{"formula": "BeO4Rh2", "sg": "Fd-3m, #227", "xc": "DFT-r2SCAN", "ΔHf [eV atom⁻¹]": -1.4}
{"formula": "Pr2FeAl4Si2", "sg": "I4/mmm", "xc": "DFT (LDA)", "ΔHf [eV atom⁻¹]": -0.5}
{"formula": "Pb3Br2F4", "sg": "P-3m1", "xc": "r²SCAN+rVV10", "ΔHf [eV atom⁻¹]": -2.0}
{"formula": "H6LiMg2Tc", "sg": "R-3, #148", "case": "without spin polarization", "xc": "DFT-r2SCAN", "ΔHf [eV atom⁻¹]": -0.4}
{"formula": "Y5Pb3", "sg": "P63/mcm", "xc": "DFT-PBE", "ΔHf [eV atom⁻¹]": -0.6, "experimental value": "formation enthalpy -519 kJ/mol (give or take 0.037, by direct synthesis calorimetry)"}
{"formula": "RbKZrO3", "sg": "C2/c", "xc": "r²SCAN+rVV10", "ΔHf [eV atom⁻¹]": -2.7}
{"formula": "Ce2Hf4Re3W9", "sg": "P-3m1, #164", "xc": "DFT-PBE", "ΔHf [eV atom⁻¹]": -0.1}
{"formula": "Pt3Rb2S4", "sg": "Fmmm, #69", "xc": "DFT-r2SCAN", "ΔHf [eV atom⁻¹]": -0.9}
{"formula": "NpSn2", "sg": "Cmmm, #65", "xc": "DFT-r2SCAN", "ΔHf [eV atom⁻¹]": -0.4}
{"formula": "Li2TiTeO6", "sg": "P-31c", "xc": "DFT-r2SCAN", "ΔHf [eV atom⁻¹]": -2.1}
{"formula": "CsHf2P3", "sg": "P-3m1, #164", "xc": "r²SCAN+rVV10", "ΔHf [eV atom⁻¹]": -1.1}
{"formula": "Tl2SnCl6", "sg": "Fm-3m", "xc": "r²SCAN+rVV10", "ΔHf [eV atom⁻¹]": -1.3}
{"formula": "BBeGd", "sg": "P-6m2, #187", "xc": "DFT-r2SCAN", "ΔHf [eV atom⁻¹]": -0.2}
{"formula": "Co2RuSb3Zr3", "sg": "I-4m2, #119", "xc": "DFT (LDA)", "ΔHf [eV atom⁻¹]": -0.7}
{"formula": "Ir4ZnB3", "sg": "Amm2", "xc": "DFT-r2SCAN", "ΔHf [eV atom⁻¹]": -0.3}
{"formula": "Ni3P4Ru3Sc", "sg": "Pm, #6", "xc": "DFT-PBEsol", "ΔHf [eV atom⁻¹]": -0.8}
{"formula": "IKRb", "sg": "R3m, #160", "xc": "vdW-DF-cx", "ΔHf [eV atom⁻¹]": -0.9}
{"formula": "Ir3Se2Te6", "sg": "R-3, #148", "xc": "DFT-r2SCAN", "ΔHf [eV atom⁻¹]": -0.2}
{"formula": "MgNi4Yb", "sg": "F-43m, #216", "xc": "r²SCAN+rVV10", "ΔHf [eV atom⁻¹]": -0.3}
{"formula": "Cu2La", "sg": "P6/mmm, #191", "xc": "DFT-PBE", "ΔHf [eV atom⁻¹]": -0.2}
{"formula": "I2Sn", "sg": "P-3m1, #164", "xc": "HSE06+D3", "ΔHf [eV atom⁻¹]": -0.5, "experimental value": "I2Sn (C2/m): formation enthalpy -143.9 kJ/mol (298.15 K)"}
{"formula": "sudburyite (PdSb)", "sg": "P63/mmc", "xc": "DFT-r2SCAN", "ΔHf [eV atom⁻¹]": -0.4}
{"formula": "Pb2(SO3)(SO4)", "sg": "Pm", "xc": "DFT-r2SCAN", "ΔHf [eV atom⁻¹]": -1.5}
{"formula": "OsReSi3", "sg": "P-4c2, #116", "xc": "DFT-r2SCAN", "ΔHf [eV atom⁻¹]": -0.2}